We ran PBE on Tb2Fe2Zn3Sb (#63) and found that its formation enthalpy is -0.3 eV atom⁻¹. When MoReS4 (#187) is calculated with r²SCAN (remark: doubtful: it includes the strain energy of another functional's geometry), the formation enthalpy is -0.7 eV atom⁻¹. When Na6BiAs (P4/mmm) is calculated with LDA, the formation enthalpy is -0.4 eV atom⁻¹. When AgNO2 (#44) is calculated with PBEsol+D3(BJ) (remark: doubtful: it includes the strain energy of another functional's geometry), the formation enthalpy is -0.1 eV atom⁻¹. When it is measured, the formation enthalpy is -45.2 kJ/mol (at 298 K). When K2NbSbO6 (#225) is calculated with PBE, the formation enthalpy is -2.1 eV atom⁻¹. We ran r²SCAN on Sr3HfNb2O9 (P4/mmm) and found that its formation enthalpy is -3.3 eV atom⁻¹. We ran PBEsol on BaPbZr2O6 (#25) and found that its formation enthalpy is -2.9 eV atom⁻¹. We ran PET-OMAD-S (machine-learned potential) on ordered Si2.5Ge0.5P4 (#6) and found that its formation enthalpy is 0.0 eV atom⁻¹. When Ga2AlSb3 (#119) is calculated with revPBE, the formation enthalpy is -0.2 eV atom⁻¹. We ran optB88-vdW on AgCuTcCl6 (#146) and found that its formation enthalpy is -0.8 eV atom⁻¹. When beta-Si3N4 (#176) is calculated with PBEsol (remark: doubtful: it includes the strain energy of another functional's geometry), the formation enthalpy is -1.3 eV atom⁻¹. In the lab, it shows a formation enthalpy of -828 kJ/mol (powder, 298.15 K, fluorine combustion calorimetry). When ZrNb2TaN4 (#8) is calculated with MACE-MPA-0 (machine-learned potential), the formation enthalpy is -1.1 eV atom⁻¹. When Ag9InAuBi (P3m1) is calculated with PW91 (remark: doubtful: it includes the strain energy of another functional's geometry), the formation enthalpy is 0.0 eV atom⁻¹. When ordered Zn0.75Hg0.25Se0.25Te0.75 (#160) is calculated with revTPSS (remark: doubtful: it includes the strain energy of another functional's geometry), the formation enthalpy is -0.3 eV atom⁻¹. We ran MACE-MPA-0 (machine-learned potential) on Rb2NaSbI6 (#123) and found that its formation enthalpy is -1.1 eV atom⁻¹. We ran PET-MAD-S 1.6 (machine-learned potential) on ScB5N6 (#8) (remark: doubtful: it includes the strain energy of another functional's geometry) and found that its formation enthalpy is -1.3 eV atom⁻¹. We ran PBEsol on Ga2BC2 (#139) and found that its formation enthalpy is 0.7 eV atom⁻¹. We ran MACE-MPA-0 (machine-learned potential) on ordered Zr0.75Ti0.25O2 (#215) and found that its formation enthalpy is -3.4 eV atom⁻¹. We ran PBE on ordered InGa0.5Al0.5Se3 (#187) (remark: doubtful: it includes the strain energy of another functional's geometry) and found that its formation enthalpy is -0.5 eV atom⁻¹. When ordered Hf0.25Zr0.75S2 (#25) is calculated with revPBE (remark: doubtful: it includes the strain energy of another functional's geometry), the formation enthalpy is -1.2 eV atom⁻¹. When InBAlAs3 (Imm2) is calculated with PET-OMAD-S (machine-learned potential), the formation enthalpy is 0.0 eV atom⁻¹. We ran PBE on CoAgB2 (Amm2) and found that its formation enthalpy is 0.3 eV atom⁻¹. We ran r²SCAN on HfNbGe4 (#22) and found that its formation enthalpy is -0.4 eV atom⁻¹. We ran MACE-MPA-0 (machine-learned potential) on HfNbO4 (#31) and found that its formation enthalpy is -3.0 eV atom⁻¹. When ordered Ge0.7Si0.3 (#160) is calculated with PBE, the formation enthalpy is 0.0 eV atom⁻¹. When Fe2CoNi (P4/mmm) is calculated with MACE-MPA-0 (machine-learned potential), the formation enthalpy is 0.0 eV atom⁻¹. We ran SCAN on Mn3GaN (#221) (remark: doubtful) and found that its formation enthalpy is -0.3 eV atom⁻¹. We ran LDA on CuIn2GeO6 (#187) and found that its formation enthalpy is -1.6 eV atom⁻¹. When HfZrNO (#160) is calculated with PBEsol, the formation enthalpy is -2.3 eV atom⁻¹. We ran PBE+D4 on defect stannite ZnIn2Se4 (I-42m) and found that its formation enthalpy is -0.6 eV atom⁻¹. We ran r²SCAN on wurtzite MgO (#186) and found that its formation enthalpy is -2.9 eV atom⁻¹. Experiment gives MgO (periclase, Fm-3m) a formation enthalpy of -143.84 kcal/mol. When Ca2BiNbO6 (Amm2) is calculated with AM05, the formation enthalpy is -2.4 eV atom⁻¹.